Simulation summary

Ce2Sb [I4/mmm] by r²SCAN+rVV10 -> g(E_F) 1.30 per eV per atom
Tl2HfSe3 [P21/m] by r²SCAN+rVV10 -> average volume per atom 27.8 A^3/atom [experiment: volume = 27.78 Å³/atom (296 K, diffraction)]